MACE-MPA-0 (machine-learned potential) gives ZrPd5 [Cmmm] a V/N of 16.2 Å3/atom.
rMS-RPBEl predicts that Hf2WAl3 [R-3m] has a theoretical bandgap energy of 0.00 eV.
DFT-HSE06 predicts that W3Mo [Pmm2] (remark: doubtful) has an electronic density of states near the Fermi level (within about 0.2 eV) of 0.297 states/eV per atom.
DFT-HSE06 gives ScRhFeCd [F-43m] a V/N of 16.8 Å3/atom.
rev-vdW-DF2 predicts that PtS [P42/mmc] (-1.5% uniaxial strain along [100], other dimensions held) (remark: without LO-TO splitting) has a highest optical phonon frequency at Γ of 471 cm-1.
DFT-HSE06 gives La2RhZnC [P4/mmm] an enthalpy of formation of -0.44 eV/atom.
HSE12 predicts that Sb4GaPAs4 [R3m] (on the lattice of In4GaPAs4) has a theoretical bandgap energy of 0.00 eV.
RPA@r²SCAN predicts that SrPtWO6 [P312] has an enthalpy of formation of -1.93 eV/atom.
DFT-HSE06 predicts that K2MgGeSe2S2 [C2] has a theoretical bandgap energy of 3.49 eV.
DFT-r2SCAN predicts that Pb2SiO4 [I4/mmm] has a V/N of 13.0 Å3/atom. Experiment gives Pb2SiO4 (C2) a volume of 16.01 Å³/atom (diffraction).
PET-OMat-S (machine-learned potential) gives YScInN3 [Imm2] a G_Hill of 94.06 GPa, a polycrystalline Young's modulus (Hill) of 236.2 GPa, a νH of 0.256, a longitudinal acoustic velocity (polycrystalline average) of 6.841 km/s, an aggregate shear-wave velocity VS of 3.918 km/s and a θD^el of 549.3 K.
vdW-DF2 gives CoPt8 [I4/mmm] an enthalpy of formation of -0.04 eV/atom.
LC-ωPBE predicts that GeO2 [I41/amd] has a theoretical bandgap energy of 10.12 eV. As measured, GeO2 (rutile, P42/mnm) has a band gap of 4.68 eV.
DFT-r2SCAN predicts that LaIrBiO6 [P312] (remark: without LO-TO splitting) has a highest optical phonon frequency at Γ of 675 cm-1.
PET-OMAD-S (machine-learned potential) gives ThCr2Si2-type BaRu2As2 (remark: without LO-TO splitting) a highest optical phonon frequency at Γ of 277 cm-1.
DFT (LDA) gives Heusler Co2MnSb [Fm-3m] (at 6 GPa) an electronic density of states near the Fermi level (within about 0.2 eV) of 1.030 states/eV per atom, an avg. Fermi velocity vF of 2.307 10⁵ m/s, a near-EF spin polarization of -53.62 % and a largest atomic spin magnetic moment of 3.224 μ_B.
DFT-r2SCAN gives CsCaN3O6 [R3] a lowest zone-center optical phonon frequency (negative if imaginary) of 71.21 cm-1, an average ε∞ of 2.497, an orientationally averaged refractive index in the long-wavelength limit of 1.580 and a birefringence (ne − no) of 0.014.
PET-MAD-S 1.6 (machine-learned potential) predicts that CsIF2 [P63/mmc] has an elastic tensor component C11 of 20.56 GPa, an elastic tensor component C12 of 9.27 GPa, an elastic tensor component C13 of 10.41 GPa, an elastic tensor component C33 of 18.25 GPa and an elastic tensor component C44 of -1.74 GPa.
DFT-r2SCAN gives VMnIn2 [F-43m] (remark: without LO-TO splitting) a highest optical phonon frequency at Γ of 171 cm-1.
DFT-HSE06 predicts that Pb2AlTaO6 [Fm-3m] (at 3 GPa) has a theoretical bandgap energy of 3.77 eV.
DFT-r2SCAN gives CrGe2 [P6222] a theoretical minimum direct energy gap of 0.461 eV.
HSE06+D3(BJ) predicts that Zr2PtS3Se3 [P3m1] has an enthalpy of formation of -1.29 eV/atom.
PET-OMAD-S (machine-learned potential) gives Ga2Al3As5 [C2] a θD^el of 339.8 K.
GAM gives Zn2SeTe [P3m1] a B0 of 40 GPa.
DFT-PBEsol gives Mg2Zn3SSe4 [Cm] a theoretical bandgap energy of 1.77 eV.
OFR2 gives D023 Pd3In a V/N of 15.7 Å3/atom.
DFT-r2SCAN gives Ca2SF2 [P-3m1] (remark: without LO-TO splitting) a highest optical phonon frequency at Γ of 331 cm-1.
DFT-HSE06 gives BeZn3Te4 [P-4m2] (+2.4% biaxial strain in the (100) plane) a theoretical minimum direct energy gap of 2.271 eV.
DFT-HSE06 gives CaAg4P2 [Cmmm] (-0.8% biaxial strain in the (001) plane) a lowest zone-center optical phonon frequency (negative if imaginary) of 70.27 cm-1.
DFT-PBEsol gives MnCoNiZn [F-43m] a θD^el of 457.8 K.
AM05 gives TiMo5 [P-1] a theoretical bandgap energy of 0.00 eV.
DFT-PBEsol gives LiAg5Sb2O8 [P-4] a V/N of 14.4 Å3/atom.